Calculated properties

DFT (r2SCAN) run on Cd1 Pb2 Se1 Te2 in No. 119 finished: computed energy band gap = 1.21 eV
PET-OMat-S (machine-learned potential) run on wurtz-stannite Cu₂CdSiS₄ finished: formation enthalpy = -0.52 eV/atom
DFT (PBEsol) run on ZnCdN12 in P1 finished: formation enthalpy = 0.37 eV/atom
DFT (PBEsol) run on Al1 Au4 In1 Sc6 in No. 139 finished: B0 = 100 GPa
TM run on I3 K2 Na1 in No. 139 finished: electron effective mass = 0.32 m_e
DFT (PBEsol) run on Ag1 O4 Ru1 in No. 82 (remark: without LO-TO splitting) finished: maximum zone-center phonon frequency (no LO-TO splitting) = 805 cm-1
DFT (PBEsol) run on As1 Ga1 In2 P2 in No. 119, +3% biaxial strain in the (001) plane finished: volume = 25.0 Å³ per atom
r2SCAN+rVV10+SOC run on Ag4Pt2GaSi in P-6m2 finished: density of states within about 0.2 eV of the Fermi energy = 0.412 states/eV per atom
MACE-MPA-0 (machine-learned potential) run on Zn4Si in I4/m finished: formation enthalpy = 0.16 eV/atom
DFT (r2SCAN) run on Ge1 Si1 Sn2 in No. 115, at 4 GPa finished: volume = 26.3 Å³ per atom
DFT (PBEsol) run on Mo1 Rh1 Zr2 in No. 123 finished: formation enthalpy = -0.44 eV/atom
DFT-LDA run on As1 Ga2 Sb1 in No. 8, +1.5% uniaxial strain along [100] finished: volume = 25.1 Å³ per atom
hybrid DFT (HSE06) run on As4 Au2 Ba3 Hg2 in No. 164 finished: C44 = 18.24 GPa, ν_VRH = 0.276, longitudinal sound velocity vl (polycrystalline) = 3.286 km/s, S-wave velocity of the polycrystalline material = 1.829 km/s, Debye temperature from elastic wave velocities = 200.6 K
PET-OMat-S+D3(BJ) (machine-learned potential) run on Ag2 K1 Rb1 Se2 in No. 164 finished: lowest optical phonon frequency at Γ (imaginary shown as negative) = 45.10 cm-1
DFT (PBEsol) run on Y3Ag2Al in P-3m1 finished: B0 = 73 GPa
rVV10 run on S3 Sb2 in No. 31 finished: volume = 29.9 Å³ per atom [observed: S3 Sb2 (Pnma): volume = 24.25 Å³/atom (173 K, diffraction)]